Computed values

Formula; Symmetry; Case; Theory; Remark; Result; experimental value
α-cristobalite SiO2(101) with 4.9 Q3 silanols (single Si-OH) per nm²; -; "reaction O-SiMe3* + SiCl4 → O-SiCl3* + SiMe3Cl (inhibitor's displacement; following O-H* + SiMe3(NMe2) → O-SiMe3* + HNMe2; the grafted Si is bonded to one O of the surface), 1.63 nm² cell"; ωB97M-V//r2SCAN+rVV10 with a CCSD(T) cluster correction; not checked against measurements; "adsorption energy before reaction (negative if bound) -0.49 eV; reaction energy (from the separated reactants to the separated products) -0.18 eV; reaction energy (from the separated reactants to the adsorbed products, before desorption) -0.65 eV; desorption energy of the gaseous product 0.47 eV"; -
Si(CH3)3(OCH(CH2N(CH3)2)(CH3)) adsorbed on Ni(111); -; -; rev-vdW-DF2; -; "zero-point energy change on adsorption 0.01 eV; net Bader charge on the adsorbate 0.06 e; work function change on adsorption (one adsorbate per 1.32 nm²) -0.95 eV; highest harmonic wavenumber of the adsorbate 3039 cm-1"; -
rhombohedral aluminum oxide Al2O3; #167; corundum-type structure, in uniaxial strain normal to (11-20), lateral lattice held; HSE06 on r2SCAN geometries; "past the first instability in r2SCAN; on a coarse k-mesh that may miss the band edges"; band gap (at r2SCAN's highest stress) 5.71 eV; -
amorphous Si3N4 with 4.3×10¹⁴ cm⁻² NH2 and 4.3×10¹⁴ cm⁻² NH; -; "reaction [C6H4S]H* + RuO4 → [C6H4S]ORuO2(OH)* at a full inhibitor layer of benzenethiol (bound by PhSH + NH2* → C6H5S* + NH3; 3.4 per nm²), 1.16 nm² cell"; r2SCAN+rVV10; "not checked against measurements; its edge-sharing tetrahedra may be unusually reactive; one patch of a glass that a learned potential made; the slab has a lower form"; "transition-state energy (relative to the separated reactants) 0.39 eV; activation barrier (from the adsorbed state) 0.77 eV; reaction energy (from the separated reactants to the adsorbed products) -1.54 eV"; -
amorphous HfO2 with 6.7 OH per nm²; -; "reaction Hf(NMe2)4 → HfC8H24N4(H)* (in which the surface's O-H bond parts, with what it took from the surface in brackets; Hf(NMe2)4 = tetrakis(dimethylamido)hafnium) at a full inhibitor layer of benzenethiol (bound by PhSH + OH* → C6H5S* + H2O; 4.2 per nm²), less one molecule per cell,, 1.19 nm² cell, gas at 10 Pa"; transition-state theory on HSE06-D3(BJ)//r2SCAN+rVV10; "not checked against measurements; an unconfirmed saddle; one patch of a glass that a learned potential made; with estimated vibrations"; log10 of the rate constant of the reaction from the adsorbed state in s⁻¹ (250 °C) 7.9; -
YF3(010); -; reaction Y(CH3)* + F* + Al(CH3)3(g) → Y(CH3)2* + AlF(CH3)2(g) at a top Y atom (originally bonded to 8 F), 1.66 nm² cell; r2SCAN+rVV10; not checked against measurements; reaction energy of the ligand's uptake 0.85 eV; -
TiCl/C54-TiSi2(111) (Si-terminated); -; -; rev-vdW-DF2; -; "net Bader charge on the adsorbate 0.70 e; work function change on adsorption (one adsorbate per 1.36 nm²) 0.37 eV; highest harmonic wavenumber of the adsorbate 429 cm-1"; -
hexagonal scandium rhodium germanide ScRhGe; #189; -; r2SCAN; -; "lattice constant a 6.667 Å; lattice constant c 3.834 Å"; a = 6.672, c = 3.794 Å
loss of H2O from BCl3(OH2) to give BCl3 in the gas phase; -; -; r2SCAN-D4//ωB97X-D3(BJ); not checked against measurements; bond dissociation energy at 0 K 0.21 eV; -
SiH2N(CH3)2/Mo3Si(110) (Si-terminated); -; -; optB88-vdW//rev-vdW-DF2; the same calculation in rev-vdW-DF2 missed its lab check; formation energy (against CH4(g), NH3(g), SiH4(g) and H2(g)) -0.23 eV; -
wurtzite AlN with Ca on 16.7% of the cation sites and Si on 16.7% of the cation sites; -; (0001) film at +1% biaxial strain, one quasi-random Al32Ca8Si8N48 cell; PBEsol; not checked against measurements; longitudinal sound speed along c at open circuit 9.37 km/s; -
gas-phase dissociative ionization e⁻ + MgCp(SMe) → Mg(SMe)⁺ + Cp + 2 e⁻; -; -; r2SCAN-D4//ωB97X-D3(BJ); not checked against measurements; thermochemical threshold energy at 0 K 10.54 eV; -
Pca2_1 Hf0.5Zr0.5O2(001) ferroelectric capacitor with RuAl(110) top and bottom electrodes in short circuit; -; 8 cation planes thick, ordered alloy, CsCl-type RuAl strained to fit the film, abrupt single-domain model, polarization counted from cubic fluorite, polarized from bottom to top, with one O vacancy in the outermost layer at the bottom interface, one per 79 Å², neutral cell; LDA on r2SCAN+rVV10 geometries; not checked against measurements; vacancy formation energy (relative to O2 at 0 K, uncorrected) 4.06 eV; -
in-plane Se divacancy in free-standing monolayer 2H-MoSe2; -; -; rev-vdW-DF2; not checked against measurements; binding energy (positive if they attract) (between neutral defects) 0.09 eV; -
beta-Ga2O3; C2/m; interstitial Pd; HSE06; "a lower state may be missing; less sure for a partly filled d or f shell; the host's gap may be too narrow; this method missed its lab check"; "transition level above valence band (+4/+2) 1.18 eV; transition level below conduction band (+4/+2) 3.05 eV; transition level above valence band (+2/+1) 2.08 eV; transition level below conduction band (+2/+1) 2.14 eV; transition level above valence band (+1/0) 2.81 eV; transition level below conduction band (+1/0) 1.41 eV"; -
loss of NO from Co(CO)2(NO)(N2) to give Co(CO)2(N2) in the gas phase; -; -; ωB97M-V//ωB97X-D3(BJ); "not checked against measurements; spin-contaminated"; bond dissociation energy at 0 K 1.64 eV; -
gas-phase unimolecular decomposition of the AlH(PH3) cation to Al(PH3) + H⁺; -; -; ωB97M-V//ωB97X-D3(BJ); not checked against measurements; dissociation energy at 0 K 9.49 eV; -
RuAl(110) (clean surface); -; "surface Ru atom (bonded to H, 6 Al and 4 Ru; level with the adsorbate-free surface's top heavy atom; one of 2 alike) beside reacted HF (split into F (on Al and Ru) and H (on Ru)), coverage 1.00 per nm²"; r2SCAN ΔSCF on r2SCAN+rVV10 geometries; "its lab check passed, but had no case like this; its calibration, in a metal, may not carry over; other products may be lower"; core-level Ru 3d5/2 binding energy (from the Fermi level, calibrated to one measured line) 278.62 eV; -
MgF2(110); -; reaction Mg(NH3)* + 2 F* → Mg vacancy + MgF2(NH3)(g) at a top Mg atom (originally bonded to 5 F), 1.58 nm² cell; HSE06-D3(BJ)//r2SCAN+rVV10; not checked against measurements; desorption energy of the etch product 6.07 eV; -
NEt3 adsorbed on bare Ru(0001); -; coverage 0.99 per nm², intact; vdW-DF2; the same calculation in r2SCAN+rVV10 missed its lab check; adsorption energy (negative if bound) -0.75 eV; -
Sb_3 cluster on the clean GaN(10-10) surface; -; lowest flat-lying form; r2SCAN+rVV10; -; "shortest Sb-Sb distance within the cluster 2.85 Å; shortest distance to a surface N atom 2.11 Å; net Bader charge on the cluster 0.68 e; net Hirshfeld spin moment on the cluster 0.4 μB; adhesion energy against the free cluster frozen in this shape (positive if bound) 4.84 eV"; -
zinc-blende SiGe; -; vacancy on the Ge sublattice, an ordered alloy, net spin 0 μB at charge 0 and 1 μB at charge -1; DD-r2SCAN; "the same atoms are lower as another defect; the spin is unsure"; "mass-weighted displacement ΔQ between the charge states (0/-1) 3.40 amu^½ Å; largest displacement of an atom between the charge states (0/-1) 0.20 Å"; -
gas-phase addition of SiH4 to VOCl3 to form VH(SiH3O)Cl3; -; -; PBE0-D3(BJ)//ωB97X-D3(BJ); not checked against measurements; reaction enthalpy at 298 K 7.7 kJ/mol; -
formation of the neutral complex [Ca(SO4)(H2O)5] from [Ca(H2O)9]²⁺ and SO4²⁻ with release of 4 H2O in aqueous solution; -; ligand, in any protonation state: sulfate; ωB97M-V/C-PCM//B3LYP-D4 with no outer waters; the same calculation in ωB97M-V/SMD missed its lab check; log10 of the binding constant at 25 °C 13.9; -